Computed values

r2SCAN+rVV10 gives BP (space group Fmm2) a volume of 17 Å^3/atom. Experiment gives BP (F-43m) a volume of 11.77 Å³/atom (diffraction).